First-principles data

compound  space group  system  theory  remark  result  measured
CdHgTe2  P3m1  -  HSE12s  -  calculated widest gap near the Fermi level 0.671 eV; calculated gap between filled and empty levels 0.671 eV  -
InSbSe3  -  nanosheet  HSE06  -  calculated widest gap near the Fermi level 0.906 eV; calculated gap between filled and empty levels 0.906 eV  -
Mg2Zn2Se3Te  Cm  -  HSE06  -  calculated widest gap near the Fermi level 2.436 eV; calculated gap between filled and empty levels 2.436 eV  -
Sr2AgCuAs2  P-6m2  -  HSE06  -  calculated widest gap near the Fermi level 0.602 eV; calculated gap between filled and empty levels 0.602 eV  -
ScBi3O6  P21/c  neutral V_Bi (6-fold site), 40-atom supercell  HSE06  -  calculated widest gap near the Fermi level 1.921 eV; calculated gap between filled and empty levels 0.000 eV  -
Cd5STe4  I-4m2  Se_S, substitution level 1/5  DD-r²SCANH  -  calculated widest gap near the Fermi level 1.769 eV; calculated gap between filled and empty levels 1.769 eV  -
In2Al3PAs4  I-4m2  neutral In_Al (next to 4 As), 30-atom supercell  r²SCANh  -  calculated widest gap near the Fermi level 1.800 eV; calculated gap between filled and empty levels 1.800 eV  -
beta-Ge3N4  P63/m  Zn substituting for Ge, 1 in 18  PBEsol  doubtful: the moment doesn't fit the electron count, so bands are partly filled on this k-mesh  calculated widest gap near the Fermi level 1.792 eV; calculated gap between filled and empty levels 0.000 eV  -
Rb2KTeH  P4/mmm  Bi substituting for Te, 1 in 8  MS0  -  calculated widest gap near the Fermi level 1.912 eV; calculated gap between filled and empty levels 0.487 eV  -
Zr3Ni4Bi2Sb2  Fmm2  neutral Bi_Zr (site 1 of 2), 33-atom supercell  HSE06  -  calculated widest gap near the Fermi level 0.482 eV; calculated gap between filled and empty levels 0.000 eV  -
C  Fd-3m  -  HSE06@PBE  -  calculated widest gap near the Fermi level 5.322 eV; calculated gap between filled and empty levels 5.322 eV  band gap = 5.48 eV (diamond, CVD)
CaHfSiO5  C2/c  B_Si, substitution level 1/4  DD-PBE0  -  calculated widest gap near the Fermi level 4.489 eV; calculated gap between filled and empty levels 3.489 eV; net spin moment of the cell 1 μB; largest spin moment on one atom 0.831 μB  -
Cd4ZnS4Te  I-4m2  -  Hartree-Fock  -  calculated widest gap near the Fermi level 6.991 eV; calculated gap between filled and empty levels 6.991 eV  -
LiCaAs  P4/nmm  neutral As_Li, 24-atom supercell  DSH  -  calculated widest gap near the Fermi level 1.305 eV; calculated gap between filled and empty levels 1.305 eV  -
Li2Mg2BiAs  P-4m2  -  LAK  -  calculated widest gap near the Fermi level 1.198 eV; calculated gap between filled and empty levels 1.198 eV  -
LuAlO3  Imma  Ge_Al, substitution level 1/8  LDA  -  calculated widest gap near the Fermi level 4.530 eV; calculated gap between filled and empty levels 0.000 eV  -
ilmenite NiTiO3  -  -  optB88-vdW  not the ground state  calculated widest gap near the Fermi level 0.935 eV; calculated gap between filled and empty levels 0.935 eV  -
Sn5Ge8C  Cm  neutral Ge-on-Sn antisite (site 1 of 5), 42-atom cell  r²SCAN0  -  calculated widest gap near the Fermi level 0.434 eV; calculated gap between filled and empty levels 0.434 eV  -
GeSi4  I-4m2  C substituting for Ge, 1 in 10  HISS  -  calculated widest gap near the Fermi level 1.286 eV; calculated gap between filled and empty levels 1.286 eV  Si0.8Ge0.2 (alloy, amorphous): optical gap = 1.62 eV (film, hydrogenated (a-Si1-xGex:H), glow discharge)
orthorhombic GeSe  -  -  MGGAC  -  calculated widest gap near the Fermi level 1.411 eV; calculated gap between filled and empty levels 1.411 eV  band gap = 1.13 eV (single crystal, room-temperature absorption)
Na2SnF6  P-31m  O substituting for F, 1 in 36  HISS  -  calculated widest gap near the Fermi level 5.656 eV; calculated gap between filled and empty levels 5.656 eV; net spin moment of the cell 1 μB; largest spin moment on one atom 0.872 μB  -
In2GaP2As  Cm  neutral V_In (site 4 of 4), 36-atom supercell  B3PW91  doubtful  calculated widest gap near the Fermi level 0.379 eV; calculated gap between filled and empty levels 0.000 eV; net spin moment of the cell 1 μB  -
half-Heusler LuPtSb  F-43m  Pb substituting for Sb, 1 in 8  HSE06  -  calculated widest gap near the Fermi level 0.284 eV; calculated gap between filled and empty levels 0.000 eV  -
Ga3Al3P4As2  Cm  -  HSE06  -  calculated widest gap near the Fermi level 2.118 eV; calculated gap between filled and empty levels 2.118 eV  -